Computed values

## H1 S2 Y1 (Pmn2_1)
r2SCAN+rVV10 results
atomic volume: 21.4 A^3/atom

## silicon(IV) oxide (P2_1), at a pressure of 8 GPa
non-SCC DFTB (tight binding) results
atomic volume: 10.8 A^3/atom
observed: SiO2 (P3121) at ambient pressure: volume 12.58 Å³/atom (diffraction)

## LiSO3F (C2/m), +1.5% biaxial strain in the (001) plane
CHGNet 0.3.0+D3(BJ) (machine-learned potential) results
atomic volume: 12.5 A^3/atom
observed: unstrained LiSO3F (C2/m): volume 13.50 Å³/atom (diffraction)

## Ag1 S2 Y1 (P2/m)
HISS results
atomic volume: 23.4 A^3/atom

## Cu1 Fr1 S1 (Cmcm)
rMS-RPBEl results
atomic volume: 38.0 A^3/atom

## ordered CuIn0.5Al0.5S2 (I-42m)
PBE0 results
atomic volume: 20.0 A^3/atom

## Pb4 Se3 Sn1 Te2 (R3m)
DFT-r2SCAN results
atomic volume: 31.1 A^3/atom

## B1 Hf2 (R-3m)
PET-OMAD-S (machine-learned potential) results
atomic volume: 15.9 A^3/atom

## InGaSSe (P3m1), -0.75% biaxial strain in the (0001) plane
PET-OMAD-S+D3(BJ) (machine-learned potential) results
atomic volume: 23.1 A^3/atom

## rutile germanium(IV) oxide (P4_2/mnm)
AM05 results
atomic volume: 9.5 A^3/atom
observed: volume 9.22 Å³/atom (diffraction)

## ordered In0.2Ga0.4Al0.4P (I-4m2)
DFT-PBEsol results
atomic volume: 21.2 A^3/atom

## Ag1 Rh1 S2 (P3m1)
DFT-r2SCAN results
atomic volume: 18.1 A^3/atom

## Ag1 Hf1 Nb1 O5 (C2/c)
DFT-HSE06 results
atomic volume: 15.7 A^3/atom

## 1T-TiTe2 (P-3m1)
SCAN+rVV10 results
atomic volume: 27.2 A^3/atom
observed: volume 26.76 Å³/atom (diffraction)

## Al1 Bi1 Br1 S4 Sb1 (Cm)
r2SCAN+D3(BJ)-ATM results
atomic volume: 23.7 A^3/atom

## gamma-titanium monoaluminide
SCAN results
atomic volume: 16.0 A^3/atom